DFT results

Q: What does PET-OMat-S (machine-learned potential) give for CoPt2Pd in R-3m?
A: The bulk modulus is 198 GPa.

Q: What does PET-OMAD-S (machine-learned potential) give for neutral Vac_Au in intermetallic PdAuBi6 in R-3 (32-atom cell, from the pure elements)?
A: The defect formation energy is 0.6 eV.

Task: estimate the r2SCAN result for potassium niobate in R-3.
Answer: volume 15 Å³ per atom
Measurements on KNbO3 (P4mm) find a volume of 12.98 Å³/atom (diffraction).

Task: estimate the HISS result for the (010) surface of TaTe2Br2 in C2/m (12.5 Å film).
Answer: theoretical band gap 0.0 eV

Task: estimate the PBEsol result for a (101)-oriented intermetallic V5WRu4 surface in P4/mmm (11.7 Å film).
Answer: work function 4.2 eV

Task: estimate the r2SCAN-L result for neutral Cu_i in CuCo2Te4 (copper cobalt telluride) in I4_1/amd (28-atom cell).
Answer: density of states within about 0.4 eV of the Fermi level 0.384 states/eV per atom

Q: What does HSE06 give for yttrium oxybromide in P4/nmm?
A: The theoretical band gap is 5.8 eV.

Task: estimate the r2SCAN result for a (010)-oriented intermetallic Ru3CuAl6 surface in Amm2 (6.5 Å film).
Answer: work function 4.7 eV